crystal  symmetry  case  method  remark  volume [Å³ per atom]  observed
Zn2LaBiO6  #148  -  PBEsol  -  14  -
RhCu5  #12  -  PET-OMat-S (machine-learned potential)  -  12  -
Cu5Cd2Al  #139  -  r²SCAN  -  14  -
InBi2  #191  -0.8% uniaxial strain along [1-100]  PET-OMAD-S (machine-learned potential)  -  30  -
FePt3  #139  -1.5% biaxial strain in the (001) plane  HSE06  -  15  unstrained FePt3 (Pm-3m): volume 14.42 Å³/atom (diffraction)
ScPtCo2  #123  spins parallel  TM  -  14  -
AcMnTeO6  #162  -  BEEF-vdW  not the ground state  15  -
CoPt3GeSi3  #6  -2.4% biaxial strain in the (010) plane  MACE-MPA-0 (machine-learned potential)  -  15  -
Sr2CuO2I  #166  -2.4% biaxial strain in the (0001) plane  HSE06  -  23  -
La3AsS3  #11  -  SOGGA  -  28  -
SrSnTi2O6  #146  -  HSE06  -  15  -
MoOs3  #59  -0.75% biaxial strain in the (100) plane  HSE12s  -  14  -
MgHfPt4Ga2  #38  -  PBEsol  -  16  -
Li2MnSiSe4  #121  -  PET-OMat-S (machine-learned potential)  -  24  -
In4SbAs3Sn4S4  R3m  -  PBEsol  -  27  -
L21 MnCo2Si  -  -0.8% biaxial strain in the (001) plane  PBEsol  -  11  unstrained MnCo2Si (Fm-3m): volume 11.09 Å³/atom (diffraction)